First-principles data

Crystal	Space group	Theory	Result	measured
CaCu3Mn3RuO12	R-3	HSE06	computed smallest valence-to-conduction band separation at the same k-point 1.11 eV	-
indium phosphate	I4_1/amd, No. 141	HSE06	computed smallest valence-to-conduction band separation at the same k-point 5.14 eV; computed Eg^SOC 5.14 eV	InPO4 (orthorhombic, Cmcm): band gap 4.5 eV
CrI2Cl	C2/m, No. 12	HSE06	computed smallest valence-to-conduction band separation at the same k-point 1.90 eV; computed Eg^SOC 1.69 eV	-
hexagonal beryllium nitride	-	HSE06	computed smallest valence-to-conduction band separation at the same k-point 6.16 eV; computed Eg^SOC 4.64 eV	Be3N2 (Ia-3): band gap 3.8 eV (film, ellipsometry)
CaV2O9P2	Pnma, No. 62	HSE06	computed smallest valence-to-conduction band separation at the same k-point 2.43 eV	-
In2CeNaCl6	C2/m, No. 12	r2SCAN+U	computed smallest valence-to-conduction band separation at the same k-point 2.13 eV	-
Bi2Sn3Te6	R-3m	HSE06	computed smallest valence-to-conduction band separation at the same k-point 0.56 eV; computed Eg^SOC 0.00 eV	-
Sn3O2F2	Pnma, No. 62	r2SCAN+rVV10	computed smallest valence-to-conduction band separation at the same k-point 2.80 eV; computed Eg^SOC 2.62 eV	-